DFT results

Task: estimate the r²SCAN-L result for rhombohedral YPdAu4 (R3m) (remark: doubtful: the average over energy may be far from the value at the Fermi level itself, and can even change the other way).
Answer: density of states within about 0.2 eV of the Fermi energy 0.501 states/eV per atom

Q: What does PBEsol give for tetragonal MoRh6Si (P4/mmm)?
A: The density of states within about 0.2 eV of the Fermi energy is 0.634 states/eV per atom.

Q: What does rVV10 give for monoclinic TaNb2Se6H3 (Cm) (remark: without LO-TO splitting)?
A: The highest Γ-point phonon frequency is 1216 cm^-1.

Q: What does HISS give for FeCuN (P4/nmm) (at 12 GPa) (remark: doubtful)?
A: The mean atomic volume is 10.2 Å³/atom.

Task: estimate the r²SCAN-L result for tetragonal BaRuRhP2 (I-4m2).
Answer: formation energy per atom -1.04 eV atom⁻¹

Q: What does PET-OMat-S (machine-learned potential) give for tetragonal LuNa2GaS4 (I-4)?
A: The Voigt–Reuss–Hill shear modulus is 8.17 GPa, the E_VRH is 22.45 GPa, the C11 is 53.75 GPa, the C12 is 25.79 GPa, the C13 is 28.91 GPa and the C33 is 26.47 GPa.

Q: What does PET-OMAD-S (machine-learned potential) give for thortveitite-type In2Si2O7 (-1.6% uniaxial strain along [010])?
A: The strain energy Es is 1.188 meV atom⁻¹ and the axial stress under uniaxial loading (tensile positive) is -1.986 GPa.

Task: estimate the vdW-DF3-opt2 result for Rb2SF4Br2 (I4/mmm) (remark: doubtful).
Answer: directionally averaged hole effective mass (harmonic mean) 0.435 mₑ

Task: estimate the HSE06 result for GeSO (Cm) (remark: doubtful: it includes the strain energy of another functional's geometry).
Answer: formation energy per atom -0.76 eV atom⁻¹

Q: What does r2SCAN give for AgAlO2 (Pna21) (-2.4% biaxial strain in the (001) plane)?
A: The mean atomic volume is 12.4 Å³/atom.
When unstrained AgAlO2 (Pna21) is measured, the volume is 12.73 Å³/atom (diffraction).

Q: What does GAM give for TiNbNi2Zn2 (P-3m1)?
A: The density of states within about 0.2 eV of the Fermi energy is 0.515 states/eV per atom.

Q: What does HSE06+D3(BJ) give for ZnN6 (P21/c) (+0.75% uniaxial strain along [010])?
A: The computed bandgap energy is 4.99 eV.

Q: What does r2SCAN give for monoclinic Na2HgSiS3Se (Cm) (remark: without LO-TO splitting)?
A: The highest Γ-point phonon frequency is 539 cm^-1.

Task: estimate the PET-OMat-S (machine-learned potential) result for L12 PtNi3 (+2% biaxial strain in the (110) plane).
Answer: strain energy Es 11.21 meV atom⁻¹ and average in-plane stress (tensile positive) 7.288 GPa

Q: What does PBEsol give for tetragonal ordered Cs1.5Rb0.5Se (P-4m2)?
A: The computed smallest valence-to-conduction band gap at the same k-point is 1.812 eV.

Q: What does r2SCAN give for monoclinic Rb3In2I5 (C2/m)?
A: The mean atomic volume is 47.4 Å³/atom.

Task: estimate the AM05 result for orthorhombic NbV2C (Cmcm).
Answer: density of states within about 0.2 eV of the Fermi energy 0.517 states/eV per atom

Q: What does r²SCAN+D3(BJ) give for triclinic CdGaAlSSe3 (P1)?
A: The computed smallest valence-to-conduction band gap at the same k-point is 2.494 eV.

Q: What does PBEsol give for tetragonal TiTaZrAl5 (P4/mmm)?
A: The electron-phonon resistivity at 300 K is 17.5 μΩ cm.

Task: estimate the MS0 result for orthorhombic La2CP3 (Imm2) (on the lattice of La2B3C).
Answer: density of states within about 0.2 eV of the Fermi energy 0.431 states/eV per atom

Q: What does PBEsol give for Ir2PtNiAl2 (P4mm)?
A: The bulk modulus K is 245 GPa.

Q: What does HSE06 give for tetragonal K2CaCdP2 (P-4m2)?
A: The computed smallest valence-to-conduction band gap at the same k-point is 1.767 eV.

Task: estimate the AM05 result for CMo2 (P-3m1).
Answer: min. optical phonon freq. at Γ (imag. as negative) 203.8 cm^-1

Q: What does r2SCAN give for rhombohedral CdHgSSe (R3m) (remark: without LO-TO splitting)?
A: The highest Γ-point phonon frequency is 273 cm^-1.

Task: estimate the HSE06 result for tetragonal In3SbTe2 (I4/mmm).
Answer: computed bandgap energy 0.00 eV

Q: What does r²SCAN+SOC give for rhombohedral K4ZnSb2 (R-3m)?
A: The computed bandgap energy is 1.19 eV.

Q: What does LDA give for trigonal Mg2SiO4 (P-3m1) (-2.4% uniaxial strain along [1-100])?
A: The computed smallest valence-to-conduction band gap at the same k-point is 4.799 eV.
When unstrained Mg2SiO4 (forsterite, Pnma) is measured, the optical gap is 7.5 eV (single crystal, onset of absorption, possibly excitonic, band gap may be higher, optical transmission).

Q: What does r²SCAN+SOC give for monoclinic YScW10 (C2/m)?
A: The density of states within about 0.4 eV of the Fermi energy is 0.601 states/eV per atom.

Q: What does r²SCAN+rVV10 give for orthorhombic SrAgIn (Imm2) (-0.75% biaxial strain in the (001) plane)?
A: The mean atomic volume is 26.8 Å³/atom.

Task: estimate the r2SCAN result for CaB2HfO6 (R-3c).
Answer: low-frequency dielectric constant 10.4

Q: What does PBEsol give for orthorhombic NbZr3Ga2 (Fmm2)?
A: The electron-phonon resistivity at 300 K is 38.8 μΩ cm.

Task: estimate the PET-OMat-S (machine-learned potential) result for rhombohedral NiY2SiO6 (R-3).
Answer: mean atomic volume 10.6 Å³/atom